According to a calculation of Eu²⁺'s light (r²SCAN+U ΔSCF and a learned potential's force constants), Na₂RbBO₃ (space group Pmmn) has a luminescence bandwidth of divalent europium at 300 K of 319 meV. At the a calculation of Eu²⁺'s light (r²SCAN+U ΔSCF and a learned potential's force constants) level, Rb6Ba3P4S16 (space group P-42m) (site: Ba1) shows a luminescence bandwidth of divalent europium at 300 K of 324 meV. According to r²SCAN+U ΔSCF (by force constants at a structure that a learned potential relaxed and DFT didn't), LiNaSe (space group P6₃/mmc) has a luminescence bandwidth of divalent europium at 300 K of 195 meV.